PBEsol predicts that Al<sub>2</sub>YLaO<sub>6</sub> [No. 121] (+1.2% uniaxial strain along [110]) has an energy relative to the unstrained structure of 1.141 meV/atom and a tension-positive uniaxial stress of 2.968 GPa.
optB88-vdW gives ZnMg<sub>2</sub>O<sub>3</sub> [No. 139] (+1.6% biaxial strain in the (001) plane) a hole conductivity effective mass (directional harmonic mean) of 0.975 m0, an energy relative to the unstrained structure of 4.670 meV/atom and an average in-plane normal stress (+ tensile, − compressive) of 4.519 GPa.
LAK gives Pb2TiSnO6 [P4mm] an electron band mass of 0.87 m0.
PBE+D3(BJ) predicts that Li2C3 [C2/m] has an E<sub>form</sub> of 0.2 eV per atom.
PBE predicts that LaLuAl2O6 [P-3m1] (remark: doubtful) has a hole conductivity effective mass (directional harmonic mean) of 1.764 m0.
PET-MAD-S 1.6 (machine-learned potential) predicts that Sn<sub>2</sub>CuAg<sub>5</sub> [No. 6] has a bulk modulus of 83 GPa.
AM05 predicts that PtCo [No. 221] has a V/N of 13 A^3/atom. Experiment gives PtCo (P4/mmm) a volume of 13.34 Å³/atom (diffraction).
r2SCAN gives TiHfZrSr<sub>3</sub>O<sub>9</sub> [No. 38] (+1.5% biaxial strain in the (100) plane) a cell length a of 4.030 Å, a unit-cell parameter b of 5.819 Å, a lattice constant c of 17.51 Å, a D<sub>calc</sub> of 5.861 g/cc, an average nearest-neighbor distance of 2.141 Å and a minimum first-shell distance around Ti of 1.957 Å.
LDA gives GaLiF<sub>4</sub> [No. 166] an electron band mass of 0.58 m0.
PBEsol gives AlIn<sub>2</sub>ScN<sub>4</sub> [No. 156] an electron band mass of 0.18 m0.
PBEsol gives SnSi2 [P3m1] (remark: doubtful: the gap is so narrow that the bands may be crossed or inverted) a calculated energy band gap of 0.0 eV.
SevenNet-l3i5+D3(BJ) (machine-learned potential) gives In<sub>2</sub>Sc<sub>2</sub>YN<sub>5</sub> [No. 160] a V/N of 13 A^3/atom.
vdW-DF-cx predicts that ordered W<sub>0.5</sub>Mo<sub>0.5</sub> [No. 67] (at 6 GPa) has a V/N of 15 A^3/atom.
r2SCAN gives ordered W<sub>0.25</sub>Mo<sub>0.75</sub> [No. 12] (-0.5% biaxial strain in the (010) plane) a density of states within about 0.2 eV of the Fermi energy of 0.512 states/eV per atom, an energy relative to the unstrained structure of 1.324 meV/atom and an average in-plane normal stress (+ tensile, − compressive) of -2.429 GPa.
LDA predicts that InI [No. 63] (remark: without LO-TO splitting) has a top zone-centre optical mode of 94 cm-1.
LDA gives cubic ScF<sub>3</sub> a calculated energy band gap of 6.4 eV.